Calculations on the (112̄0) surface of AuSrP (#194) (8.6 Å film) with r²SCAN yield a calculated smallest valence-to-conduction band gap at the same k-point of 0.666 eV. Calculations on AgSrBa₂ (#160) with HSEsol yield a density of states N(E) averaged over approximately EF ± 0.4 eV of 1.029 states/eV per atom. With PBEsol, we obtain for GaMg (#187) a density of states N(E) averaged over approximately EF ± 0.4 eV of 0.357 states/eV per atom. With PBEsol, we obtain for a (10-10) film of HfZr2C3 (about 11 Å thick ({211} on the underlying cubic axes)) an a of 3.287 Å, a b lattice parameter of 8.051 Å, a mean nearest-neighbor separation of 2.213 Å and a separation of the outermost nuclei along the surface normal of 10.10 Å. With PBEsol, we obtain for a (112̄0) thin film of AlSrSiH (about 8 Å thick) an a of 4.796 Å, a b lattice parameter of 7.286 Å and a separation of the outermost nuclei along the surface normal of 8.714 Å. With LDA, we obtain for the (0 0 1) surface of HgMgO₂ (#15) (5.3 Å film) a CBM depth below vacuum of 3.8 eV. Calculations on the (1 0 0) surface of Zn₂Pd₅Si (#55) (10.7 Å film) with r²SCAN yield a density of states N(E) averaged over approximately EF ± 0.2 eV of 0.288 states/eV per atom. Calculations on the (10-10) surface of TlCoCl3 (P63/mmc) (17.6 Å film) with WC yield a net spin moment of 0.6 μB per atom. With rev-vdW-DF2, we obtain for the point defect Al_Pt (site 3 of 4) in Pt₄SnS₇Se₃ (#156) (1 in 12) a density of states N(E) averaged over approximately EF ± 0.4 eV of 0.169 states/eV per atom. With r²SCAN, we obtain for the point defect Tl_Hg in Hg₂AgBS₄ (#31) (1 in 8) an energy of substitution of 0.4 eV. Calculations on a neutral Cl vacancy in MgInVCl6 (P312) (27-atom cell, from the pure elements) with r²SCAN (remark: doubtful: the reference from which the result counts may be unsound) yield an E_form of 2.0 eV. With PBEsol, we obtain for the (100) surface of Pr2O2Te (I4/mmm) (7.9 Å film) a calculated VBM–CBM gap of 0.0 eV. Experiment gives Pr2O2Te (I4/mmm) an optical gap of 2.6 eV (roughly, at an unstated temperature, from a diffuse-reflectance Tauc plot, on a powder).